Computed values

NbAt4 (space group C2/m) by r2SCAN+rVV10 => volume 38.8 Å³/atom
Mg6Ir11B6 (space group Pmmm) by r²SCAN => volume 12.7 Å³/atom
KPb2YI8 (space group P2/m) by r2SCAN+rVV10 => volume 43.8 Å³/atom
barium nitride (space group P-3m1) by r2SCAN+rVV10 => volume 28.9 Å³/atom
Li2PmTbTe4 (space group P2/m) by r2SCAN+rVV10 => volume 29.1 Å³/atom
SrBi2Se4 (space group R-3m) by r2SCAN+rVV10 => volume 29.5 Å³/atom
Sr2CaCu6(BO3)6 (space group C2) by r2SCAN+U => volume 12.0 Å³/atom
In8Se (space group I4/mmm) by r²SCAN => volume 26.5 Å³/atom
In3Sn2 (space group R-3m) by r²SCAN => volume 26.8 Å³/atom
KCaAcBr6 (space group P-31c) by r2SCAN+rVV10 => volume 38.0 Å³/atom
KAgMnI4 (space group I-4) by r2SCAN+U+rVV10 => volume 39.0 Å³/atom
K2GaPuBr6 (space group P2_1/c) by r2SCAN+U => volume 35.4 Å³/atom
MgPd6As2 (space group C2/m) by r²SCAN => volume 15.5 Å³/atom
CsRb2VCl6 (space group P2_1/m) by r2SCAN+U+rVV10 => volume 34.7 Å³/atom
CsInUBr6 (space group P-31c) by r2SCAN+U => volume 45.8 Å³/atom
Ca3P (space group Pnma) by r2SCAN+rVV10 => volume 30.5 Å³/atom
TlFeBr4 (space group I4_1/amd) by r2SCAN+U+rVV10 => volume 36.8 Å³/atom; vs experiment: TlFeBr4 (Pnna): volume 33.91 Å³/atom (diffraction)
Tl2SrNpF8 (space group Pmmm) by r2SCAN+U => volume 17.9 Å³/atom
CsNpPo2 (space group P6_3/mmc) by r2SCAN+rVV10 => volume 43.6 Å³/atom
Li2AcInO4 (space group I-42m) by r²SCAN => volume 13.2 Å³/atom
La2HgS4 (space group C2/m) by r2SCAN+rVV10 => volume 28.3 Å³/atom
C12H16N2O12 (space group P-1) by r2SCAN+rVV10 => volume 8.6 Å³/atom; vs experiment: volume 9.24 Å³/atom (293 K, diffraction)
PbCo2Cl6 (space group C2/m) by r2SCAN+U+rVV10 => volume 27.5 Å³/atom
AmNbO4 (space group P2/c) by r²SCAN => volume 13.0 Å³/atom